crystal & space group & case & theory & remark & result & experiment \\
\hline
Mg2Sn3O8 & No. 12 & - & DFT (PBEsol) & - & formation energy per atom -2.0 eV atom⁻¹ & - \\
plumbous bromide & No. 64 & - & HSE06 hybrid DFT & - & calculated Eg^dir 3.304 eV & PbBr2 (Pnma): band gap 4.1 eV (8 K, two-photon excitation spectroscopy) \\
SrV2P4O14 & No. 2 & -0.75% uniaxial strain parallel to [010] & PET-OMat-S+D3(BJ) (machine-learned potential) & - & cell volume per atom 12 Å³/atom & - \\
TaNbP2 & No. 7 & ordering with Pc symmetry, 75% of pairs unlike & DFT (PBEsol) & - & density 9.003 g cm⁻³; mean nearest-neighbour (NN) spacing 2.512 angstrom & - \\
wurtzite ZnS & P63mc & - & DFT-LDA & - & ε(0) 9 & ZnS (phase not stated): static permittivity 8.3 (300 K) \\
VAlO3 & No. 161 & ferromagnetic (0001) sheets with alternating magnetization & HSEsol & - & net spin moment 0.0 μ_B/atom & - \\
Ge2S2SeTe & No. 156 & - & PBE+D3(BJ) & - & formation energy per atom -0.2 eV atom⁻¹ & - \\
In3GaP2As2 & Cm & +0.8% biaxial strain in the (010) plane & MACE-MPA-0 (machine-learned potential) & - & cell volume per atom 27 Å³/atom & - \\
InAlN2 & No. 8 & +3.6% [010] uniaxial strain, lateral dimensions fixed & DFT (PBE) & - & direction-averaged hole mass mh (harmonic mean) 0.387 mₑ; E(ε) − E(0) 13.00 meV per atom; uniaxial tensile stress (negative in compression) 8.729 GPa & - \\
Hf2ZrSiO8 & No. 160 & in the Hf2ZrTiO8 lattice & DFT (PBE) & - & conduction-band effective mass 1.40 mₑ & - \\
ScInSi2O7 & No. 5 & - & DFT-LDA & - & direction-averaged hole mass mh (harmonic mean) 2.250 mₑ & - \\
TaSnS4 & - & 2D sheet & PW91 & doubtful & density of states within about 0.2 eV of the Fermi energy 0.216 states/eV per atom & - \\
Ni5AuZn6 & No. 47 & biaxially strained by +3% in the (100) plane & DFT (PBE) & - & density of states within about 0.4 eV of the Fermi energy 0.421 states/eV per atom; E(ε) − E(0) 7.501 meV per atom; mean biaxial stress (tension positive) 2.329 GPa & - \\
Sc2YN3 & No. 164 & - & DFT (PBE) & doubtful & C44 133.0 GPa; Poisson's ratio (Hill) 0.200; vL (polycrystal) 8.631 km s⁻¹; aggregate shear-wave velocity VS 5.284 km s⁻¹; Debye characteristic temperature from elastic data 746.7 K & - \\
FeCo2NiB2 & Cm & - & BLYP & doubtful: it includes the strain energy of another functional's geometry & formation energy per atom -0.1 eV atom⁻¹ & - \\
Na2Mn2AsSb & No. 99 & biaxially strained by -0.75% in the (001) plane & DFT (PBEsol) & - & cell volume per atom 21 Å³/atom & - \\
GaAl3P2Sb2 & P-4m2 & - & r2SCAN+D3(BJ) & - & formation energy per atom -0.4 eV atom⁻¹ & - \\
cubic perovskite barium metatitanate & - & biaxially strained by +1.6% in the (001) plane & revPBE & - & calculated electronic band gap 1.6 eV & unstrained BaTiO3 (Pm-3m): band gap 3.41 eV (thermal gap from high-temperature equilibrium conductivity (above 600 C), conductivity minimum vs PO2) \\
IrSbTe & No. 29 & - & SCAN & doubtful & direction-averaged hole mass mh (harmonic mean) 0.264 mₑ & - \\
SiGeO4 & No. 4 & - & SevenNet-l3i5+D3(BJ) (machine-learned potential) & - & cell volume per atom 15 Å³/atom & - \\
V8CN & No. 123 & pressurized to 6 GPa & DFT (PBEsol) & - & calculated electronic band gap 0.0 eV & - \\
AlB5N6 & No. 155 & +0.8% uniaxial strain parallel to [11-20] & PBE+D3(BJ) & - & calculated electronic band gap 3.8 eV & - \\
zinc chromite & No. 141 & biaxially strained by +2.25% in the (001) plane & HSE06 hybrid DFT & - & calculated electronic band gap 4.3 eV & - \\
Mn3CoF8 & No. 81 & - & PBE+U & - & lattice parameter along the a axis 5.244 angstrom; c-axis length 5.244 angstrom & - \\